Simulation summary

compound	symmetry	case	method	remark	ionization potential [eV]	experiment
ScBiSb2Se6	-	sheet	HSE06 hybrid DFT	doubtful	6.24	-
ordered InSe0.5S0.5(100)	Pmn2_1	8.2 Å slab	DFT (PBE)	-	5.68	-
CdI2-type MgI2	-	isolated sheet, 2 ML	DFT-LDA	-	6.59	-
HfO2(100)	P4_2/nmc	3.6 Å slab	DFT (PBE)	-	6.10	-
InGaO3(0001)	R-3	4.8 Å slab	DFT (PBEsol)	-	5.30	-
In2GaP2As(010)	Imm2	8.3 Å slab	DFT (PBE)	-	5.02	-
GaAlO3(0001)	R-3	17.7 Å slab	DFT (PBEsol)	-	6.66	-
α-GeSe	Pnma	sheet, 2 layers	DFT (PBEsol)	-	4.57	GeSe (orthorhombic layered, Pnma): ionisation energy 5.48 eV (XPS)
bismoclite (BiOCl)	-	isolated sheet, 2 ML	HSE06@PBE	-	8.21	-
thortveitite-type Lu2Si2O7(110)	-	15.9 Å slab	DFT (PBEsol)	-	6.65	-
BaSeS3	P21/m	(001) surface, 6.8 Å film	RPBE	-	4.88	-
MoS2	-	sheet	LAK	-	6.14	-
Ga2TeSe	P3m1	sheet, 4 layers	r2SCAN+D3(BJ)	-	4.93	-
Ga2NAs(11-20)	P3m1	5.4 Å slab	DFT (PBE)	-	4.98	-
Sn2SSe3	P21/m	sheet, 3 layers	r2SCAN meta-GGA	doubtful	6.42	-
Ga2AlPAs2(11-20)	P3m1	8.0 Å slab	PBE+D3(BJ)	-	5.15	-
GaN(10-10)	-	5.5 Å slab	PBE0@PBE	-	6.98	GaN (P63mc): ionisation energy 7.5 eV (p-type; sum of electron affinity and band gap)
NaCaLaI6(11-20)	P312	15.9 Å slab	DFT (PBE)	-	6.41	-
gray As	R-3m	isolated sheet, 1 layer thick	PBE+D3(BJ)	-	5.26	-
Y2O3(010)	Pccn	12.1 Å slab	r2SCAN meta-GGA	-	4.22	-
wurtzite BN(10-10)	-	11.0 Å slab	DFT (PBE)	-	6.42	-
BiNbS2Se2	Pm	isolated sheet, 1 layer thick	r2SCAN+rVV10	doubtful	5.73	-
LuCrO3	Pnma	(100) surface, 8.2 Å film	DFT (PBEsol)	not the ground state	4.01	-
Cr2AsPS8	-	sheet	LAK	-	6.38	-
ordered W0.25Mo0.75O3	Amm2	isolated sheet, 1 layer thick	r2SCAN+rVV10	doubtful	8.36	-
rock-salt YN	Fm-3m	(001) surface, 14.7 Å film	DFT (PBEsol)	-	3.30	-
Sr3AlN3	P63/m	(0001) surface, 5.3 Å film	DFT (PBEsol)	-	3.27	-
Ga3PAs2	Imm2	(010) surface, 18.0 Å film	r2SCAN meta-GGA	-	5.27	-
LiSi2N3(110)	Cmc2_1	4.6 Å slab	PBE+D3	-	5.22	-
alpha-ZnP2(001)	-	18.4 Å slab	HSE06@PBE	-	5.46	-
Mg2Cd2Se3Te	P3m1	(11-20) surface, 8.8 Å film	RPBE	-	5.80	-
beta-MgCl2	-	isolated sheet, 2 ML	PBE0@PBE	-	9.57	-